crystal	symmetry	system	theory	remark	highest phonon wavenumber at q = 0 (without LO–TO splitting) [1/cm]	measured
MgLaNO	P4/mmm	-	MACE-MPA-0 (machine-learned potential)	without LO-TO splitting	471	-
rhombohedral Ag3AsO4	R3c	-	GGA-PBEsol	without LO-TO splitting	754	-
cubic BaSrScAsO6	F-43m	-	GGA-PBEsol	without LO-TO splitting	752	-
tetragonal Rh2Au3	I4/mmm	-	r²SCAN	without LO-TO splitting	191	-
HgZn5Se6	P3m1	-	Stillinger-Weber (force field)	without LO-TO splitting	333	-
VCr2	C2/m	-	SevenNet-0 (machine-learned potential)	doubtful: it relaxed to a cell whose proportions differ from the given one's by over 8%; without LO-TO splitting	299	-
monoclinic Ag2AcLaSe4	P2/m	-	SevenNet-l3i5 (machine-learned potential)	without LO-TO splitting	148	-
CdHgVO4	Cm	-	r²SCAN	without LO-TO splitting	848	-
rhombohedral CdSbSe3	R-3	-	MACE-MPA-0+D3(BJ) (machine-learned potential)	without LO-TO splitting	237	-
tetragonal MgZr4Zn	P4/mmm	-	SevenNet-l3i5 (machine-learned potential)	without LO-TO splitting	215	-
monoclinic NiS6F2	C2/m	-	rVV10	without LO-TO splitting	579	-
orthorhombic HfSe2	Pnma	-	SevenNet-l3i5 (machine-learned potential)	without LO-TO splitting	227	-
rhombohedral LiNiTe2	R-3m	-	SevenNet-l3i5 (machine-learned potential)	without LO-TO splitting	186	-
hexagonal W6GeSi2	P-62m	-	PET-OMat-S (machine-learned potential)	without LO-TO splitting	367	-
orthorhombic SnO2	Pbca	+1.5% (001) biaxial strain	rigid-ion Morse (force field)	doubtful: this method may have relaxed the cell to another structure than the given one; without LO-TO splitting	812	unstrained SnO2 (P42/mnm): highest zone-centre phonon 781 cm⁻¹ (Raman)
rhombohedral MgCdZn3S5	R3m	-	r²SCAN	without LO-TO splitting	398	-
trigonal Ca3N2	P-3m1	-	HSE	without LO-TO splitting	425	-
anti-NiAs-type RhB	-	-	HISS	without LO-TO splitting	589	-
AlB2P3	P3m1	at 4 GPa	SOGGA	without LO-TO splitting	762	-
tetragonal Rb5NaO2Te	P4/mmm	-	HSE	without LO-TO splitting	426	-
tetragonal Ti5Ag3	P-4m2	-	GGA-PBEsol	without LO-TO splitting	272	-
Cs3Rb2CuSb2	R-3m	+4.5% shear strain between [0001] and [11-20]	r²SCAN	without LO-TO splitting	230	-
orthorhombic Sr2PtO4	Cmmm	-	MACE-MPA-0 (machine-learned potential)	without LO-TO splitting	495	-
tetragonal Cd4Cu	I4/mmm	-	r²SCAN	without LO-TO splitting	151	-